DFT results

Task: estimate the PET-OMat-S (machine-learned potential) result for IrPdNi₂Si₂Ge₂ (Pm).
Answer: softest optical mode frequency at q = 0 (negative if unstable) 90.65 cm⁻¹

Task: estimate the MACE-MPA-0 (machine-learned potential) result for InGaAl2AsSb3 (Pm).
Answer: average volume per atom 30 Å3/atom

Task: estimate the GFN1-xTB (tight binding) result for Mo₃ReSe₈ (Pmm2) (remark: doubtful: it relaxed to a cell whose proportions differ from the given one's by over 8%).
Answer: DOS within ~0.4 eV of E_F 0.257 states/eV per atom, polycrystalline shear modulus in the Voigt-Reuss-Hill approximation 17.11 GPa, E_Hill 45.16 GPa and ν (Hill average) 0.320

Q: What does PET-OMAD-S (machine-learned potential) give for Al₃PAs₂ (I-4m2)?
A: The softest optical mode frequency at q = 0 (negative if unstable) is 83.19 cm⁻¹.

Q: What does GGA-PBEsol give for In₂PSb (R3m) (at a pressure of 3 GPa) (remark: doubtful)?
A: The DOS within ~0.2 eV of E_F is 0.038 states/eV per atom.

Q: What does GGA-PBEsol give for Ti₅Ge₃ (P6₃/mcm) (+1.5% [0001] uniaxial strain)?
A: The average volume per atom is 16 Å3/atom.
In the lab, unstrained Ti5Ge3 (P63/mcm) shows a volume of 16.06 Å³/atom (diffraction).

Task: estimate the GGA-PBEsol result for a sheet of CdF2.
Answer: orientationally averaged effective hole mass (harmonic average) 1.665 m_e

Q: What does GGA-PBEsol give for PbCdSe₂ (Pmn2₁)?
A: The a is 4.032 Å, the b lattice parameter is 7.241 Å, the lattice constant c is 7.194 Å, the crystallographic density D_x is 7.551 g/cm^3 and the average distance from each atom to its closest neighbor is 2.819 Å.

Q: What does GGA-PBEsol give for rhombohedral Sb ((0001)-plane biaxial strain: -0.5%)?
A: The average volume per atom is 30 Å3/atom.
Measurements on unstrained Sb (R-3m) find a volume of 29.99 Å³/atom (78 K, diffraction).

Q: What does PBE0@PBE give for MgCdInGa₃O₈ (R3m)?
A: The calculated VBM–CBM gap is 4.3 eV.

Task: estimate the DFT-LDA result for SiGe (P-3m1) (-3% [0001] uniaxial strain).
Answer: average volume per atom 20 Å3/atom

Q: What does GGA-PBEsol give for K₂PtBr₄ (P4/mmm) ((001)-plane biaxial strain: +2.4%)?
A: The CBM effective mass is 0.74 m_e.

Task: estimate the r²SCAN result for Cu₃PTe₄ (I-42m) ((100)-plane biaxial strain: -2%).
Answer: lattice constant c 11.42 Å, crystallographic density D_x 6.042 g/cm^3, average distance from each atom to its closest neighbor 2.526 Å, shortest bond length from Te to its first coordination sphere 2.514 Å, longest Te–neighbour distance in the first coordination sphere 2.571 Å and out-of-plane strain normal to (100) 2.332 %

Task: estimate the LDA+SOC result for an atomically thin sheet of Ge₂SeTe (+2% in-plane uniaxial strain perpendicular to the shortest lattice vector, other dimensions fixed).
Answer: electron affinity 3.9 eV

Q: What does GGA-PBEsol give for anatase-type SnO₂ (I4₁/amd) (with the lattice vectors of ZrO₂)?
A: The softest optical mode frequency at q = 0 (negative if unstable) is 145.5 cm⁻¹.

Q: What does revPBE give for FeCr₂CSn (P4/mmm) (remark: doubtful: it includes the strain energy of another functional's geometry)?
A: The ΔE_f is 0.1 eV/atom.

Q: What does GGA-PBE give for SrPbTi2O6 (I4mm) (on the lattice of BaSrTi2O6)?
A: The average distance from each atom to its closest neighbor is 2.044 Å and the average of the 12 shortest interatomic distances from the Pb site is 2.856 Å.

Q: What does DFT-LDA give for cubic PbTiO₃ (Pm-3m) (input space group Pmmm, No. 47)?
A: The calculated VBM–CBM gap is 1.6 eV.

Task: estimate the rSCAN result for Rh (Fm-3m).
Answer: average volume per atom 14 Å3/atom
As measured, it has a volume of 13.75 Å³/atom (diffraction).

Q: What does DFT-LDA give for GeSiO4 (Pc) (+3% biaxial strain in the (001) plane)?
A: The CBM effective mass is 0.54 m_e.

Q: What does MACE-MPA-0 (machine-learned potential) give for LuTiSO6 (P312)?
A: The softest optical mode frequency at q = 0 (negative if unstable) is 126.8 cm⁻¹.

Q: What does GGA-PBE give for Cs2TlBiBr6 (P4/mmm) (P4/mmm order with 33% unlike pairs)?
A: The crystallographic density D_x is 4.407 g/cm^3 and the average distance from each atom to its closest neighbor is 3.129 Å.

Q: What does GGA-PBE give for Zn4Se2STe (Pm) (+0.75% biaxial strain in the (010) plane)?
A: The CBM effective mass is 0.11 m_e.

Task: estimate the MACE-MPA-0 (machine-learned potential) result for PtPd2NiSi4 (Pm) (remark: without LO-TO splitting).
Answer: maximum zone-center phonon frequency (no LO-TO splitting) 377 cm⁻¹